We ran GFN1-xTB (tight binding) on WMo3S6Se2 (P-6m2) (+0.75% uniaxial strain along [11-20]) and found that its theoretical electronic band gap is 0.5 eV.

We ran PBE on GeO2 (C2/c) (+0.8% biaxial strain parallel to (001)) and found that its electron effective mass is 0.48 m₀.

We ran HSE06 on MgZnNF (P-6m2) and found that its theoretical electronic band gap is 1.1 eV.

We ran PBEsol on bcc W (-0.5% biaxial strain parallel to (110)) and found that its near-Fermi-level density of states (DOS, window half-width ≈ 0.2 eV) is 0.451 states/eV per atom, its average band velocity magnitude at EF is 8.281 10⁵ m/s, its strain energy per atom is 1.326 meV atom⁻¹ and its ⟨σ∥⟩ (tension positive) is -2.788 GPa.

We ran PET-OMat-S (machine-learned potential) on WPtSi (Pnma) and found that its Voigt–Reuss–Hill shear modulus is 65.14 GPa and its isotropic Young's modulus in the Voigt–Reuss–Hill (VRH) scheme is 178.6 GPa.

We ran PBEsol+D3(BJ) on Ga3Al3P4As2 (Pmm2) (uniaxially strained by +2% along [010]) and found that its theoretical electronic band gap is 1.2 eV.

We ran PBE on NbCrSn (Ima2) and found that its volume per atom is 18 Å3/atom.

When TaGe (Fm-3m) is calculated with PBEsol, the formation enthalpy is 0.1 eV/atom.

When MgCr2O4 (I41/amd) is calculated with r2SCAN, the unit-cell parameter a is 5.925 Å, the c-axis lattice parameter is 8.259 Å, the theoretical density is 4.405 g/cm³, the nearest-neighbor distance averaged over all atoms is 1.972 Å, the distance from magnesium to the closest atom in its first coordination shell is 1.961 Å and the longest center-to-vertex distance in the Mg coordination polyhedron is 1.961 Å. In experiments on it, a = 5.896, c = 8.321 Å (10 K, high-resolution neutron powder diffraction). In experiments on MgCr2O4 (cubic spinel, Fd-3m), the density is 4.415 g/cm³ (specific gravity).

We ran PBE on Zn2SSe (P-4m2) (+2.4% uniaxial strain along [001], other dimensions held) and found that its nearest-neighbor distance averaged over all atoms is 2.420 Å, its distance from selenium to the closest atom in its first coordination shell is 2.483 Å and its longest center-to-vertex distance in the Se coordination polyhedron is 2.483 Å.

When Al2SeS (P-6m2) (using the Ga2SeS cell parameters) is calculated with PBE+D3(BJ), the lowest ω_opt(Γ) (< 0 if imaginary) is 30.89 cm^-1, the average electronic part of the relative permittivity is 6.519, the long-wavelength index of refraction (isotropic average) is 2.553 and the birefringence Δn (ne − no) is -0.254.

When rock-salt YSb is calculated with PBEsol, the bulk modulus is 65 GPa. Experiment gives it a bulk modulus of 58 GPa.

When MgCd3Zn2O6 (P3m1) (ordered, space group P3m1, 12% unlike pairs) is calculated with PBE+D4 (remark: doubtful: it includes the strain energy of another functional's geometry), the configurational energy relative to the ordered P3m1 structure containing 25% unlike pairs is -1.060 meV atom⁻¹.

We ran RPBE on Co3InN (Pm-3m) (uniaxially strained by +2% along [111]) and found that its near-Fermi-level density of states (DOS, window half-width ≈ 0.2 eV) is 0.560 states/eV per atom, its spin polarisation near the Fermi level is -48.05 %, its maximum local spin moment is 1.016 Bohr magnetons, its strain energy per atom is 3.122 meV atom⁻¹ and its longitudinal stress in uniaxial tension (+) or compression (−) is 4.378 GPa.

We ran rVV10 on bcc Mo and found that its volume per atom is 16 Å3/atom. As measured, it has a volume of 15.58 Å³/atom (diffraction).

When RbAlO2 (Fd-3m) is calculated with PBEsol, the unit-cell parameter a is 8.075 Å, the theoretical density is 3.644 g/cm³, the nearest-neighbor distance averaged over all atoms is 2.148 Å, the distance from aluminum to the closest atom in its first coordination shell is 1.748 Å and the longest center-to-vertex distance in the Al coordination polyhedron is 1.748 Å. Measurements on it find a = 7.91 Å (diffraction).

We ran PBEsol on TiP (P63/mmc) and found that its net magnetization is 0.1 μB/atom.

When Pb2MnHgO4 (P4/mmm) is calculated with PBE, the net magnetization is 0.0 μB/atom.

When wurtzite GaSb (uniaxially strained by -0.5% along [11-20]) is calculated with PW91, the volume per atom is 30 Å3/atom.

We ran PBEsol on AuBiTe2O8 (P2) and found that its hole effective mass (harmonic mean over directions) is 2.474 m₀.

We ran PET-MAD-S 1.6 (machine-learned potential) on SbTaC2 (P63mc) (remark: doubtful: it relaxed to a cell whose proportions differ from the given one's by over 8%; without LO-TO splitting) and found that its maximum zone-center phonon frequency (no LO-TO splitting) is 753 cm^-1.

We ran PBE on InSb (P63mc) (using the GaSb cell parameters) and found that its nearest-neighbor distance averaged over all atoms is 2.690 Å and its average distance from the In site to its 4 nearest neighbors is 2.691 Å.

We ran PBE on HfCoVSi2 (I-4m2) and found that its DOS at EF is 0.705 states/eV per atom, its spin polarisation near the Fermi level is 1.87 % and its maximum local spin moment is 0.924 Bohr magnetons.

When HfSiO4 (I-4m2) is calculated with PBE, the theoretical Eg (direct) is 4.192 eV.